DFT results

| crystal | space group | system | functional | remark | volume per atom [Å3/atom] | experiment |
|---|---|---|---|---|---|---|
| ordered In$_{0.875}$Ga$_{0.125}$Se$_{0.5}$S$_{0.5}$ | P3m1 | at 0.5 GPa | CHGNet 0.3.0+D3(BJ) (machine-learned potential) | - | 26 | - |
| Cu7Cd | Fm-3m | at 10 GPa | optB88-vdW | - | 12 | - |
| BeMnTe$_{2}$ | I$\bar{4}$2d | - | HSE | not the ground state | 27 | - |
| AsF$_{6}$RbTl$_{2}$ | Fm$\bar{3}$m | - | GGA-PBEsol | - | 20 | - |
| Ga$_{2}$Ni$_{2}$Se$_{5}$ | P$\bar{3}$m1 | - | LDA | - | 19 | - |
| C2N2S2Se | Pnma | - | MACE-MPA-0+D3(BJ) (machine-learned potential) | - | 20 | volume = 20.39 Å³/atom (diffraction) |
| Mo$_{4}$W$_{3}$ | Fmm2 | -1.6% uniaxial strain along [001] | r²SCAN | - | 16 | - |
| O$_{9}$Pb$_{3}$RuTiZr | Amm2 | - | GGA-PBEsol | - | 13 | - |